DFT results

## beta-Zn2V2O7 (C2/m), +1% biaxial strain in the (010) plane
SevenNet-l3i5 (machine-learned potential) results
strain energy per atom: 0.971 meV/atom
half-trace of the in-plane stress tensor (compression negative): 1.225 GPa

## NbMo5N6 (C2/m)
PBEsol results
average DOS within approximately ±0.4 eV of the Fermi level: 0.438 states/eV per atom

## 4H-SiC (P63mc), at 12 GPa
GW (G₀W₀@PBE) results
calculated band gap: 3.16 eV
measured: SiC (4H, P63mc) at ambient pressure: band gap 3.27 eV (indirect, exciton gap)

## tetragonal intermetallic MnFeCo (I4mm)
MACE-MPA-0 (machine-learned potential) results
G_H: 66.23 GPa
E_Hill: 160.8 GPa
highest Γ-point phonon frequency of the simulation cell: 190.6 cm⁻¹

## tetragonal BaPbZr2O6 (barium lead zirconium oxide) (I4mm), +0.8% (001) biaxial strain
r²SCAN results
calculated direct gap E_g,dir: 3.861 eV

## W2Mo2STe7 (Pm), +1% uniaxial strain along [100]
rev-vdW-DF2 results
lattice parameter a: 6.096 angstrom
cell length b: 3.483 angstrom
length of lattice vector c: 13.98 angstrom
mass per unit volume: 8.310 g/cm³
average nearest-neighbor distance ⟨d_NN⟩: 2.655 angstrom
shortest S–neighbor distance in the first coordination shell: 2.414 angstrom

## orthorhombic LaSi (lanthanum monosilicide) (Cmcm)
r²SCAN results
wavenumber of the lowest-lying optical phonon at the Brillouin zone centre (negative if imaginary): 108.7 cm⁻¹

## ordered W0.5Mo0.5S2, freestanding sheet
GFN1-xTB (tight binding) results
electron effective mass m*: 0.49 m_e

## tetragonal Pb2AlTaO6 (lead aluminum tantalum oxide) (P4/mmm), -1% (001) biaxial strain
HSE06@PBE results
calculated band gap: 3.08 eV

## trigonal Ga2AlNAs2 (P3m1)
PBEsol results
elastic stiffness c33: 193.2 GPa
elastic stiffness c44: 38.83 GPa
ν_VRH: 0.308
Vickers hardness (empirical model): 5.898 GPa
v_L (polycrystal): 5.312 km s⁻¹
shear sound speed (polycrystalline): 2.799 km s⁻¹

## hexagonal ordered MnSe0.5Te0.5 (P-6m2), +1% (11-20) biaxial strain
LDA results
calculated band gap: 0.00 eV
measured: MnSe0.5Te0.5 (alloy, P63mc): band gap 2.7 eV (film, UV-visible optical transmission)

## CdZn3Te4 (Cm), at 12 GPa
HSE06@PBE results
calculated band gap: 1.38 eV

## monoclinic Li2Fe3NbO8 (lithium iron niobium oxide) (Cc)
PBE+U results
formation energy per atom: -2.20 eV per atom

## trigonal SnGeSi4 (P3m1), under uniaxial strain of +1.5% in the [1-100] direction
GFN1-xTB (tight binding) results
wavenumber of the lowest-lying optical phonon at the Brillouin zone centre (negative if imaginary): 42.69 cm⁻¹

## TaWS4 (P-6m2), +1% biaxial strain in the (0001) plane
PBE+D3(BJ) results
average volume per atom: 18.4 Å³/atom

## rhombohedral BAlNP (R3m), -1% (0001) biaxial strain
PBEsol results
remark: without LO-TO splitting
highest Γ-point phonon frequency: 867 cm⁻¹

## orthorhombic B5N3As2 (Imm2)
GFN1-xTB (tight binding) results
G_H: 194.2 GPa
E_Hill: 459.6 GPa
ν_VRH: 0.184
v_L (polycrystal): 10.27 km s⁻¹
shear sound speed (polycrystalline): 6.391 km s⁻¹

## tetragonal Hf2ZrSnO8 (hafnium zirconium tin oxide) (P-4m2)
PBE results
calculated direct gap E_g,dir: 2.734 eV

## tetragonal ordered Si0.75Sn0.25 (P-4m2), -0.8% (001) biaxial strain
GFN1-xTB (tight binding) results
average volume per atom: 23.9 Å³/atom

## monoclinic Ti3VO8 (titanium vanadium oxide) (Cm)
MACE-MPA-0 (machine-learned potential) results
G_H: 50.65 GPa
E_Hill: 136.8 GPa

## rhombohedral Na4PbCTe (R3m)
PBEsol+D3(BJ) results
remark: doubtful: it includes the strain energy of another functional's geometry
formation energy per atom: 0.23 eV per atom

## W3GeSi5 (Cm), -3% biaxial strain in the (010) plane
PBEsol results
remark: doubtful
average DOS within approximately ±0.2 eV of the Fermi level: 0.085 states/eV per atom

## monoclinic ordered Cd0.75Zn0.25S (Cm), under uniaxial strain of -1.2% in the [100] direction
PBEsol results
average volume per atom: 23.1 Å³/atom

## TiSnO4 (Pnc2)
PBE results
wavenumber of the lowest-lying optical phonon at the Brillouin zone centre (negative if imaginary): 143.0 cm⁻¹
average ε_∞: 5.591
orientationally averaged refractive index in the long-wavelength limit: 2.365

## cubic HfRuSi (hafnium ruthenium silicide) (F-43m)
SevenNet-l3i5 (machine-learned potential) results
remark: without LO-TO splitting
highest Γ-point phonon frequency: 253 cm⁻¹

## triclinic In2Ga4ScAlSe12 (P1), +1.5% (010) biaxial strain
PBEsol results
average volume per atom: 23.7 Å³/atom

## orthorhombic Y3TaO7 (yttrium tantalum oxide) (C2221)
MACE-MPA-0 (machine-learned potential) results
average volume per atom: 13.7 Å³/atom
measured: volume 13.17 Å³/atom (diffraction)

## orthorhombic MgCl2 (anhydrous magnesium chloride) (Ibam)
PBE+D3(BJ) results
harmonic mean of the directional hole effective masses: 1.230 m_e

## rhombohedral InBN2 (R3m)
rev-vdW-DF2 results
electron effective mass m*: 0.11 m_e

## rhombohedral ordered GaP0.6As0.4 (R3m), -1.2% (0001) biaxial strain
PBE results
lattice strain Δd/d_0 of the (0001) planes: 0.506 %

## NiAs-type BiPt
PBE results
average volume per atom: 23.7 Å³/atom
measured: volume 22.13 Å³/atom (diffraction)

## tetragonal ordered Hf0.5Ti0.5N (P4/mmm), +1% (001) biaxial strain
PBEsol results
remark: without LO-TO splitting
highest Γ-point phonon frequency: 585 cm⁻¹